Calculations on the iron nickel carbide Fe3Ni3C2 in C2, #5 with PET-OMat-S (machine-learned potential) yield a bulk modulus B_0 of 216 GPa.

With DFT-PBE, we obtain for BaCa2Ti3O9 in Cmmm a bulk modulus B_0 of 169 GPa.

With r2SCAN+rVV10, we obtain for W3MoSe8 in P-6m2 (on the lattice of W3MoS8) a bulk modulus B_0 of 110 GPa.

Calculations on the tin silicide SnSi9 in I-4, #82 with SevenNet-0 (machine-learned potential) yield a bulk modulus B_0 of 79 GPa.

With DFT-PBE, we obtain for the scandium lutetium aluminum oxide ScLuAl2O6 in P-3m1, #164 a bulk modulus B_0 of 187 GPa.

Calculations on the indium aluminum arsenide In5AlAs6 in P-4m2, #115 with PET-MAD-S 1.6 (machine-learned potential) yield a bulk modulus B_0 of 58 GPa.

With SevenNet-l3i5 (machine-learned potential), we obtain for the chromium manganese iron boride Cr4MnFeB4 in P4/m, #83 a bulk modulus B_0 of 301 GPa.

Calculations on Au in Fm-3m with EAM (force field) yield a bulk modulus B_0 of 167 GPa. Measurements on it find a bulk modulus of 167 GPa.

With DFT-r2SCAN, we obtain for the yttrium aluminum nitride YAlN2 in P4/mmm, #123 a bulk modulus B_0 of 189 GPa.

Calculations on the indium aluminum arsenide In2AlAs3 in P3m1, #156 (cell parameters taken from In2GaAs3) with SevenNet-0 (machine-learned potential) yield a bulk modulus B_0 of 48 GPa.

Calculations on the platinum gallium antimonide Pt3Ga2Sb2 in C2/m, #12 with PET-OMat-S (machine-learned potential) yield a bulk modulus B_0 of 108 GPa.

With DFT-PBE, we obtain for Be3ZnS2Te2 in R3m, #160 a bulk modulus B_0 of 65 GPa.

Calculations on InBN2 in P-4m2, #115 with r2SCAN+D3(BJ) yield a bulk modulus B_0 of 226 GPa.

With WC, we obtain for Sn2Mg3As2O2 in I4/mmm a bulk modulus B_0 of 67 GPa.

With DFT-PBEsol, we obtain for the scandium indium gallium oxide Sc2InGaO6 in R3, #146 a bulk modulus B_0 of 185 GPa.

With EAM (force field), we obtain for intermetallic FeCo2PtNi4 in P4mm, #99 a bulk modulus B_0 of 182 GPa.

Calculations on intermetallic CoFe in Pm-3m, #221 with EAM (force field) yield a bulk modulus B_0 of 188 GPa. In the lab, CoFe (Pm-3m) shows a bulk modulus of 188 GPa (300 K).

With DFT-PBE, we obtain for GaAlNP in Pmm2 a bulk modulus B_0 of 113 GPa.

With DFT-r2SCAN, we obtain for 2H-SiC (input structure: wurtzite (B4)) a bulk modulus B_0 of 228 GPa. As measured, SiC (phase not stated) has a bulk modulus of 217 GPa (ceramic, hot-pressed).

Calculations on InAl2AsSb2 in Cm, #8 with MACE-MPA-0 (machine-learned potential) yield a bulk modulus B_0 of 50 GPa.

With SevenNet-l3i5 (machine-learned potential), we obtain for body-centered cubic Mo a bulk modulus B_0 of 272 GPa. Experimentally, it has a bulk modulus of 261 GPa (293 K).

Calculations on intermetallic Be5Zr in P6/mmm, #191 with DFT-PBE yield a bulk modulus B_0 of 127 GPa.

Calculations on Sn2GeSiO8 in Cmm2, #35 with DFT-PBE yield a bulk modulus B_0 of 194 GPa.

With DFT-r2SCAN, we obtain for Hf3Si3N8 in P-6 a bulk modulus B_0 of 171 GPa.